[HSE06 hybrid DFT] tetragonal MgAg2SiSe4 (I-42m): a = 5.781 angstrom, c-axis lattice parameter = 12.15 angstrom, mass density = 4.777 g/cm^3, average nearest-neighbour interatomic distance = 2.421 angstrom
[r2SCAN meta-GGA] orthorhombic K2TlPO4 (Imm2): a = 5.665 angstrom, unit-cell edge length b = 8.071 angstrom, c-axis lattice parameter = 6.025 angstrom, mass density = 4.551 g/cm^3, average nearest-neighbour interatomic distance = 1.926 angstrom
[r2SCAN meta-GGA] tetragonal zinc silicon nitride (I-42d), biaxial ε∥ = -1%, (001) plane: a = 4.399 angstrom, c-axis lattice parameter = 8.389 angstrom, mass density = 4.969 g/cm^3, average nearest-neighbour interatomic distance = 1.815 angstrom, minimum distance from N to its nearest neighbors = 1.743 angstrom, distance from N to its farthest first-shell neighbor = 1.743 angstrom
[r2SCAN meta-GGA] trigonal SnSi5 (P3m1), biaxial ε∥ = -1.5%, (0001) plane: a = 3.917 angstrom, c-axis lattice parameter = 9.841 angstrom, mass density = 3.292 g/cm^3, average nearest-neighbour interatomic distance = 2.377 angstrom, minimum distance from Si to its nearest neighbors = 2.336 angstrom, distance from Si to its farthest first-shell neighbor = 2.591 angstrom
[DFT (PBEsol)] trigonal Sn2GeSe3 (P3m1): a = 4.108 angstrom, c-axis lattice parameter = 10.14 angstrom, mass density = 6.126 g/cm^3, average nearest-neighbour interatomic distance = 2.857 angstrom, minimum distance from Ge to its nearest neighbors = 2.772 angstrom, distance from Ge to its farthest first-shell neighbor = 2.874 angstrom
[DFT (PBEsol)] hexagonal CaCu2Ga3 (P6/mmm): a = 5.317 angstrom, c-axis lattice parameter = 4.011 angstrom, mass density = 6.364 g/cm^3, average nearest-neighbour interatomic distance = 2.616 angstrom
[r2SCAN meta-GGA] tetragonal MoNiCu2 (P4mm): a = 2.597 angstrom, c-axis lattice parameter = 7.242 angstrom, mass density = 9.580 g/cm^3, average nearest-neighbour interatomic distance = 2.516 angstrom
[r2SCAN meta-GGA] Ba4Hf3O10 (I4/mmm), at 4 GPa: a = 4.141 angstrom, c-axis lattice parameter = 29.87 angstrom, mass density = 8.070 g/cm^3, average nearest-neighbour interatomic distance = 2.233 angstrom, minimum distance from Ba to its nearest neighbors = 2.599 angstrom, distance from Ba to its farthest first-shell neighbor = 2.938 angstrom
[r2SCAN meta-GGA] B2 RuAl (Pm-3m), -1.5% uniaxial strain along [111]: a = 2.975 angstrom, mass density = 8.081 g/cm^3, average nearest-neighbour interatomic distance = 2.544 angstrom, minimum distance from Al to its nearest neighbors = 2.544 angstrom, distance from Al to its farthest first-shell neighbor = 2.587 angstrom, average lateral strain = 0.362 % [lab value: unstrained RuAl (Pm-3m): a = 2.992 Å (quoted from Fleischer et al.); unstrained RuAl (CsCl type (B2), Pm-3m): density 7.87 g/cm³ (theoretical density)]
[r2SCAN meta-GGA] rhombohedral Mg2Pb3S5 (R-3m): a = 3.979 angstrom, c-axis lattice parameter = 50.20 angstrom, mass density = 6.010 g/cm^3, average nearest-neighbour interatomic distance = 2.811 angstrom
[r2SCAN meta-GGA] rhombohedral Ga4BP4Sb (R3m), pressurized to 12 GPa: a = 3.664 angstrom, c-axis lattice parameter = 46.14 angstrom, mass density = 4.971 g/cm^3, average nearest-neighbour interatomic distance = 2.234 angstrom, minimum distance from Ga to its nearest neighbors = 2.233 angstrom, distance from Ga to its farthest first-shell neighbor = 2.448 angstrom
[r2SCAN meta-GGA] trigonal Ga2Al4AsSb5 (P3m1): a = 4.302 angstrom, c-axis lattice parameter = 21.05 angstrom, mass density = 4.581 g/cm^3, average nearest-neighbour interatomic distance = 2.612 angstrom
[r2SCAN+rVV10] hexagonal WMo2Se2Te4 (P-6m2), biaxial ε∥ = -4.5%, (0001) plane: a = 3.296 angstrom, c-axis lattice parameter = 21.95 angstrom, mass density = 8.398 g/cm^3, average nearest-neighbour interatomic distance = 2.633 angstrom, minimum distance from W to its nearest neighbors = 2.530 angstrom, distance from W to its farthest first-shell neighbor = 2.530 angstrom
[HSE06 hybrid DFT] K3Bi3Te2SSe3 (Cm): a = 7.518 angstrom, unit-cell edge length b = 13.05 angstrom, c-axis lattice parameter = 8.286 angstrom, mass density = 5.447 g/cm^3, average nearest-neighbour interatomic distance = 3.011 angstrom, conventional unit cell angle β = 107.9 degrees
[r2SCAN meta-GGA] Ni2B (I4/mcm), at 6 GPa: a = 4.897 angstrom, c-axis lattice parameter = 4.178 angstrom, mass density = 8.497 g/cm^3, average nearest-neighbour interatomic distance = 2.096 angstrom, minimum distance from Ni to its nearest neighbors = 2.100 angstrom, distance from Ni to its farthest first-shell neighbor = 2.662 angstrom [lab value: Ni2B (I4/mcm) at ambient pressure: a = 4.991, c = 4.247 Å (XRD), density 7.9 g/cm³ (298 K)]
[HSE06 hybrid DFT] Ag2HgBr2I2 (P1): a = 6.222 angstrom, unit-cell edge length b = 6.380 angstrom, c-axis lattice parameter = 7.741 angstrom, mass density = 5.366 g/cm^3, average nearest-neighbour interatomic distance = 2.731 angstrom
[r2SCAN meta-GGA] AgCuTl2S4 (I-42m), +3.6% biaxial strain in the (001) plane: a = 6.032 angstrom, c-axis lattice parameter = 10.65 angstrom, mass density = 6.069 g/cm^3, average nearest-neighbour interatomic distance = 2.406 angstrom, minimum distance from Tl to its nearest neighbors = 2.609 angstrom, distance from Tl to its farthest first-shell neighbor = 2.609 angstrom
[r2SCAN meta-GGA] orthorhombic MoCu2Al (Cmmm): a = 3.920 angstrom, unit-cell edge length b = 3.915 angstrom, c-axis lattice parameter = 6.815 angstrom, mass density = 7.940 g/cm^3, average nearest-neighbour interatomic distance = 2.548 angstrom, mean Mo–neighbor distance (12 nearest neighbors) = 2.722 angstrom
[DFT (PBEsol)] monoclinic MgMn3STe3 (C2): a = 8.419 angstrom, unit-cell edge length b = 12.10 angstrom, c-axis lattice parameter = 4.197 angstrom, mass density = 4.693 g/cm^3, average nearest-neighbour interatomic distance = 2.514 angstrom, conventional unit cell angle β = 91.46 degrees
[r2SCAN meta-GGA] orthorhombic LiInSSe (I2_12_12_1), +1.5% axial strain in the [100] direction: a = 5.871 angstrom, unit-cell edge length b = 5.883 angstrom, c-axis lattice parameter = 11.39 angstrom, mass density = 3.928 g/cm^3, average nearest-neighbour interatomic distance = 2.489 angstrom, minimum distance from Se to its nearest neighbors = 2.556 angstrom
[r2SCAN meta-GGA] tetragonal Sr2Ir2AlSi (P4mm), biaxial ε∥ = -1.5%, (001) plane: a = 4.192 angstrom, c-axis lattice parameter = 8.099 angstrom, mass density = 7.173 g/cm^3, average nearest-neighbour interatomic distance = 2.677 angstrom, minimum distance from Ir to its nearest neighbors = 2.376 angstrom, distance from Ir to its farthest first-shell neighbor = 2.465 angstrom
[r2SCAN meta-GGA] tetragonal Fe6ZnGe (P4/mmm), biaxial ε∥ = +1.6%, (001) plane: a = 3.699 angstrom, c-axis lattice parameter = 7.068 angstrom, mass density = 8.123 g/cm^3, average nearest-neighbour interatomic distance = 2.556 angstrom, minimum distance from Ge to its nearest neighbors = 2.561 angstrom, distance from Ge to its farthest first-shell neighbor = 2.616 angstrom
[r2SCAN meta-GGA] orthorhombic NbPt2 (Immm): a = 2.807 angstrom, unit-cell edge length b = 3.971 angstrom, c-axis lattice parameter = 8.518 angstrom, mass density = 16.90 g/cm^3, average nearest-neighbour interatomic distance = 2.802 angstrom [lab value: a = 2.801, b = 3.951, c = 8.459 Å (diffraction, on the paper's own axes)]
[r2SCAN meta-GGA] trigonal SrRu2O6 (P-31m), biaxial ε∥ = -3%, (0001) plane: a = 5.100 angstrom, c-axis lattice parameter = 5.344 angstrom, mass density = 5.321 g/cm^3, average nearest-neighbour interatomic distance = 1.983 angstrom, minimum distance from O to its nearest neighbors = 1.917 angstrom, distance from O to its farthest first-shell neighbor = 1.917 angstrom [lab value: unstrained SrRu2O6 (P-31m): a = 5.207, c = 5.222 Å (7.5 K, neutron powder diffraction)]